Computed values

| formula | space group | method | volume per atom [Å^3/atom] | observed |
|---|---|---|---|---|
| AgCuO₂ | Pmmm, orthorhombic | MACE-MPA-0 (machine-learned potential) | 13.3 | AgCuO2 (R-3m): volume = 12.39 Å³/atom (diffraction) |